Calculated properties

According to DFT (PBEsol), MoSeTe [P-6m2] (under biaxial strain of +2.4% in the (0001) plane) has a theoretical smallest direct gap of 0.387 eV.

At the DFT (PBEsol) level, ordered Ba0.5Ca0.5SnO3 [P4/mmm] shows a theoretical smallest direct gap of 1.467 eV.

According to PBEsol+D3(BJ), beta-quartz SiO2 has a theoretical smallest direct gap of 5.773 eV. In experiments on SiO2 (P42/mnm), the optical gap is 8.75 eV (single crystal, 290 K, optical absorption threshold).

At the PBE+D3(BJ) level, NaSbTe2 [R-3m] (+1.2% uniaxial deformation along [0001]) shows a theoretical smallest direct gap of 1.038 eV. In the lab, unstrained NaSbTe2 (alloy, Fm-3m) shows a band gap of 0.47 eV.